Computed values

* Y$_{3}$PdZn (Fmmm): r2SCAN quadrupole coupling size (Zn) 0.467 MHz, highest NQR line (Zn) 0.124 MHz
* Cs2AuICl6 (I4/mmm): r²SCAN+rVV10 shifted to the HSE06 gap direct absorption at 589 nm 42 per μm
* Sc2TiCo3 (Cmmm): r²SCAN + spin-orbit coupling magnetic anisotropy constant 0.0033 MJ/m³, magnetic anisotropy energy 0.0006 meV per magnetic atom
* monoclinic ZrO2 (P21/c), interstitial H next to interstitial O: r2SCAN binding energy (positive if they attract) (H_i(+1) + O_i(+2) → H_i–O_i(+3)) -0.21 eV
* IrPSe (Pmn21): r2SCAN field gradient Vzz (Ir) 5.36 ×10²¹ V/m², field gradient's asymmetry (Ir) 0.42, quadrupole coupling size (Ir) 106 MHz, highest NQR line (Ir) 54.4 MHz
* CuMnS$_{4}$ (P2$_{1}$/c): r²SCAN + spin-orbit coupling orbital moments (spins along [0.07 0 1], Cu) 0.017 μB, orbital moments (spins along [0.07 0 1], Mn) 0.004 μB, orbital moments (spins along b, Mn) 0.004 μB
* MgGeAs$_{2}$(101)/AgAlSe$_{2}$(101), fit 3: r²SCAN+rVV10 work of separation 0.74 J/m², interface dipole -0.66 eV
* monoclinic gallium sesquioxide, O$_{i}$, defect formation energy minimized over growth conditions: r²SCAN with HSE06 band edges formation energy with Fermi level at valence band top (charge +3) 1.36 eV
* indium(II) sulfide (Pnnm), Cl$_{S}$: r²SCAN with HSE06 band edges transition level above valence band (+1/-1) 2.03 eV, transition level below conduction band (+1/-1) 0.17 eV
* Sr$_{2}$Cu$_{2}$ZnO$_{2}$S$_{2}$ (I4/mmm): GW (G₀W₀@r²SCAN) calculated band gap 2.5 eV; vs experiment: band gap 2.5 eV
* CuPd(110)/β-NaFeO2-type LiGaO$_{2}$(100) interface: r²SCAN+rVV10 with HSE06 band edges electron barrier 2.19 eV
* PtZnIn$_{4}$ (P4/mmm): r2SCAN field gradient Vzz (Pt) 2.85 ×10²¹ V/m², field gradient's asymmetry (Pt) 0.00
* HfSe2 on BiClTe: HSE06 with a spin-orbit shift calculated lower sheet's gap 1.337 eV, calculated upper sheet's gap 1.132 eV
* CrCoAl$_{5}$ (P4/mmm): r²SCAN + spin-orbit coupling orbital moments (spins along c, Cr) -0.004 μB, orbital moments (spins along c, Co) 0.017 μB, orbital moments (spins along a, Cr) -0.008 μB, orbital moments (spins along a, Co) 0.016 μB
* FrGdSe2 (R-3m): r²SCAN + spin-orbit coupling magnetic anisotropy constant 0.14 MJ/m³, magnetic anisotropy energy 0.12 meV per magnetic atom
* AuRhTe4 (C2/m), 197Au Mössbauer spectrum: r²SCAN+rVV10 quadrupole splitting (Au) -2.59 mm/s, field gradient Vzz (Au) -24.4 ×10²¹ V/m², field gradient's asymmetry (Au) 0.06
* TlHgCl$_{3}$ (Pnma), free carriers (electrons): HSE06 + spin-orbit coupling Seebeck coefficient at 300 K (doping 1e+21 per cm³) -27 μV/K
* BaAlCr$_{2}$O$_{8}$ (P1): r²SCAN+U formation energy -2.4 eV/atom
* Sc$_{2}$MnZn$_{6}$ (P$\bar{3}$m1): r²SCAN + spin-orbit coupling orbital moments (spins along c, Sc) -0.001 μB, orbital moments (spins along c, Mn) 0.009 μB, orbital moments (spins along a, Sc) -0.002 μB, orbital moments (spins along a, Mn) 0.004 μB
* YTiZn$_{2}$ (P4/mmm): r2SCAN Neel temperature 107 K, Curie Weiss temperature -76 K, slowest magnon speed 36 km/s
* Zr$_{6}$NiZn$_{5}$ (Immm): r²SCAN + spin-orbit coupling magnetic anisotropy constant 0.025 MJ/m³, magnetic anisotropy energy 0.034 meV per magnetic atom
* YRhPtAu (Pmmm), 197Au Mössbauer spectroscopy: r2SCAN quadrupole splitting (Au) -1.45 mm/s, field gradient Vzz (Au) -13.7 ×10²¹ V/m², field gradient's asymmetry (Au) 0.06
* Ag2AuZn5 (I4/mmm), 197Au Mössbauer spectrum: r2SCAN quadrupole splitting (Au) 0.19 mm/s
* VWIr$_{2}$ (Cmmm): r2SCAN field gradient's asymmetry (W) 0.03